Computed values

CH7F5N6O2S [P-1], P = 1 GPa; r2SCAN+D3(BJ); cell length a 6.712 Å; b-axis lattice constant 7.450 Å; c-axis length 8.329 Å; ρ 2.211 g/cm3; nearest-neighbor distance averaged over all atoms 1.232 Å; shortest O–neighbor distance in the first coordination shell 1.243 Å
CaRb2Se2O8 [R-3m]; HSE06 hybrid DFT; cell length a 5.741 Å; c-axis length 21.84 Å; ρ 3.970 g/cm3; nearest-neighbor distance averaged over all atoms 1.863 Å; shortest Ca–neighbor distance in the first coordination shell 2.531 Å; longest center-to-vertex distance in the Ca coordination polyhedron 2.531 Å
Al2Ti6O [P-3m1]; r2SCAN meta-GGA; cell length a 5.783 Å; c-axis length 4.674 Å; ρ 4.380 g/cm3; nearest-neighbor distance averaged over all atoms 2.260 Å; shortest Ti–neighbor distance in the first coordination shell 2.098 Å; longest center-to-vertex distance in the Ti coordination polyhedron 2.098 Å
NbFeSr2O6 [C2/m], uniaxial [010] strain of +1.2%; HSE06 hybrid DFT (remark: not the ground state); cell length a 9.666 Å; b-axis lattice constant 5.666 Å; c-axis length 5.608 Å; ρ 5.577 g/cm3; nearest-neighbor distance averaged over all atoms 2.093 Å; shortest Fe–neighbor distance in the first coordination shell 2.003 Å
beta-BiAgSe2; r2SCAN meta-GGA; cell length a 4.170 Å; c-axis length 19.80 Å; ρ 7.935 g/cm3; nearest-neighbor distance averaged over all atoms 2.897 Å [experimental value: a = 4.165, c = 19.793 Å (diffraction); BiAgSe2 (P-3m1): density 7.95 g/cm³ (300 K, X-ray density)]
FeK5O4 [Pmmn]; PBE+U; cell length a 7.893 Å; b-axis lattice constant 8.338 Å; c-axis length 6.274 Å
Cu3Ni4 [I4/mmm], under biaxial strain of -1.5% in the (001) plane; r2SCAN meta-GGA; cell length a 2.445 Å; c-axis length 25.21 Å; ρ 9.375 g/cm3; nearest-neighbor distance averaged over all atoms 2.434 Å; shortest Cu–neighbor distance in the first coordination shell 2.445 Å; longest center-to-vertex distance in the Cu coordination polyhedron 2.546 Å
Ag3InAl2Se6 [I-4]; HSE06 hybrid DFT; cell length a 6.052 Å; c-axis length 33.89 Å; ρ 5.170 g/cm3; nearest-neighbor distance averaged over all atoms 2.483 Å
W3S2Te4 [P3m1], P = 4.5 GPa; r2SCAN+D3(BJ); cell length a 3.342 Å; c-axis length 20.03 Å; ρ 9.650 g/cm3; nearest-neighbor distance averaged over all atoms 2.603 Å; average W-site bond length (6 nearest neighbors) 2.603 Å
SbAsTe3 [P2_1/m]; r2SCAN meta-GGA; cell length a 7.254 Å; b-axis lattice constant 4.151 Å; c-axis length 11.10 Å; ρ 5.859 g/cm3; nearest-neighbor distance averaged over all atoms 2.850 Å
VTi3O8 [Immm], under biaxial strain of -1.5% in the (100) plane; r2SCAN meta-GGA; cell length a 5.992 Å; b-axis lattice constant 6.346 Å; c-axis length 6.378 Å; ρ 4.416 g/cm3; nearest-neighbor distance averaged over all atoms 1.922 Å; shortest O–neighbor distance in the first coordination shell 1.885 Å
WNbV10 [C2/m], Immm atomic arrangement; r2SCAN meta-GGA; cell length a 8.570 Å; b-axis lattice constant 6.066 Å; c-axis length 6.758 Å; ρ 7.834 g/cm3; nearest-neighbor distance averaged over all atoms 2.549 Å
Pb2AcNaS4 [Fmmm]; HSE06 hybrid DFT; cell length a 8.435 Å; b-axis lattice constant 8.437 Å; c-axis length 12.01 Å; ρ 6.162 g/cm3; nearest-neighbor distance averaged over all atoms 2.977 Å
W7V2 [P-3m1]; r2SCAN meta-GGA; cell length a 4.427 Å; c-axis length 8.143 Å; ρ 16.69 g/cm3; nearest-neighbor distance averaged over all atoms 2.704 Å
In6P3AsSb2 [P3m1], uniaxial [0001] strain of -1%; r2SCAN meta-GGA; cell length a 4.361 Å; c-axis length 21.19 Å; ρ 5.235 g/cm3; nearest-neighbor distance averaged over all atoms 2.607 Å; shortest P–neighbor distance in the first coordination shell 2.539 Å; longest center-to-vertex distance in the P coordination polyhedron 2.626 Å
NiCoSc6 [Pmmm], uniaxial [010] strain of +2.4%; DFT (PBEsol); cell length a 3.134 Å; b-axis lattice constant 6.470 Å; c-axis length 7.722 Å; ρ 4.109 g/cm3; nearest-neighbor distance averaged over all atoms 2.795 Å; shortest Sc–neighbor distance in the first coordination shell 2.677 Å
ZnCdMg2O4 [P3m1], under biaxial strain of -1.2% in the (0001) plane; r2SCAN meta-GGA; cell length a 3.285 Å; c-axis length 10.88 Å; ρ 4.742 g/cm3; nearest-neighbor distance averaged over all atoms 1.986 Å; shortest Zn–neighbor distance in the first coordination shell 1.961 Å; longest center-to-vertex distance in the Zn coordination polyhedron 1.993 Å
Ni7Ge2Si2 [P3m1]; r2SCAN meta-GGA; cell length a 3.889 Å; c-axis length 9.837 Å; ρ 7.891 g/cm3; nearest-neighbor distance averaged over all atoms 2.311 Å
AlFe3 [Fm-3m]; DFT (PBEsol); cell length a 5.686 Å; ρ 7.028 g/cm3; nearest-neighbor distance averaged over all atoms 2.462 Å [experimental value: a = 5.792 Å (BiF3 type (D03)), density 6.7 g/cm³]
Ga2Co5Mn [I4/mmm], under biaxial strain of -2% in the (110) plane; DFT (PBEsol); cell length a 4.037 Å; c-axis length 11.04 Å; ρ 9.035 g/cm3; nearest-neighbor distance averaged over all atoms 2.433 Å; shortest Ga–neighbor distance in the first coordination shell 2.466 Å; longest center-to-vertex distance in the Ga coordination polyhedron 2.473 Å
In5Ga3Te8 [Pm], +1% biaxial strain in the (001) plane; DFT (PBEsol); cell length a 4.447 Å; b-axis lattice constant 4.358 Å; c-axis length 23.27 Å; ρ 6.642 g/cm3; nearest-neighbor distance averaged over all atoms 2.802 Å; shortest Te–neighbor distance in the first coordination shell 2.700 Å
HfTaTeSSe2 [C2/m], -0.8% biaxial strain in the (010) plane; r2SCAN+D3(BJ); cell length a 12.47 Å; b-axis lattice constant 7.232 Å; c-axis length 8.838 Å; ρ 7.745 g/cm3; nearest-neighbor distance averaged over all atoms 2.594 Å; shortest Te–neighbor distance in the first coordination shell 2.797 Å
Al3In4Sb7 [R3m]; HSE06 hybrid DFT; cell length a 4.514 Å; c-axis length 77.46 Å; ρ 5.076 g/cm3; nearest-neighbor distance averaged over all atoms 2.738 Å; shortest In–neighbor distance in the first coordination shell 2.793 Å; longest center-to-vertex distance in the In coordination polyhedron 2.835 Å
BaCaTi2O6 [Amm2], +3% biaxial strain in the (010) plane; r2SCAN meta-GGA; cell length a 8.053 Å; b-axis lattice constant 5.503 Å; c-axis length 5.785 Å; ρ 4.781 g/cm3; nearest-neighbor distance averaged over all atoms 2.030 Å; shortest Ca–neighbor distance in the first coordination shell 2.400 Å